DFT results

## SnSSe (C2/m)
PBE0@PBE results
theoretical band gap: 2.07 eV
observed: SnSSe (alloy, P-3m1): band gap = 1.59 eV (nanostructure, diffuse reflectance)

## GaPt₆Sb (P4/mmm)
DFT-PBE results
density of states within about 0.2 eV of the Fermi level: 0.418 states/eV per atom

## Ta3TiC4 (Pm-3m)
DFT-PBEsol results
bulk modulus: 329 GPa

## 1T-NiTe2 (P-3m1)
PBE+D3(BJ) results
energy of formation: -0.27 eV per atom
observed: formation enthalpy = -21 kcal/mol (298 K)

## SnZrPb₂O₆ (P4mm)
DFT-PBE results
hole mass (harmonic mean over directions): 1.097 m_e

## PbZrSn₂O₆ (P4/mmm)
DFT-PBEsol results
remark: doubtful: it includes the strain energy of another functional's geometry
energy of formation: -1.59 eV per atom

## Ga₃InSe₄ (P3m1), (0001) plane strained biaxially by +2%, remaining dimensions unchanged
revPBE+D3(BJ) results
theoretical band gap: 0.33 eV

## Si3CGe2 (Imm2), +2% uniaxial strain along [010]
GFN1-xTB (tight binding) results
theoretical band gap: 0.00 eV

## GaIn₃N₄ (Pm)
SevenNet-0 (machine-learned potential) results
volume: 14.9 Å³ per atom

## delta-TiH₂, uniaxial strain ∥ [111]: -2.4%
SCAN results
density of states within about 0.2 eV of the Fermi level: 0.429 states/eV per atom
mean Fermi velocity: 2.232 10⁵ m/s
energy relative to the unstrained cell: -2.299 meV/atom
uniaxial stress, positive in tension: 1.815 GPa

## SnGe₃Se₄ (Pm)
GW (G0W0@PBE) results
theoretical smallest direct gap: 1.129 eV

## GeHf₂O₆ (C222)
GW (G0W0@PBEsol) results
theoretical smallest direct gap: 6.585 eV

## rhombohedral Ni₃S₂, uniaxial strain ∥ [112̄0]: -1.6%
PET-OMAD-S (machine-learned potential) results
energy relative to the unstrained cell: 1.589 meV/atom
uniaxial stress, positive in tension: -2.495 GPa

## Zn₂Hg₃Mg₃S₈ (C2/m)
DFT-PBE results
energy of formation: -0.66 eV per atom

## InScN₂ (R3̄m), biaxially strained by -2.4% in the (0001) plane
DFT-PBEsol results
remark: without LO-TO splitting
top optical phonon: 610 cm⁻¹

## AgAl (C2/m), biaxially strained by +1% in the (100) plane
DFT-PBEsol results
density of states within about 0.2 eV of the Fermi level: 0.371 states/eV per atom
mean Fermi velocity: 9.393 10⁵ m/s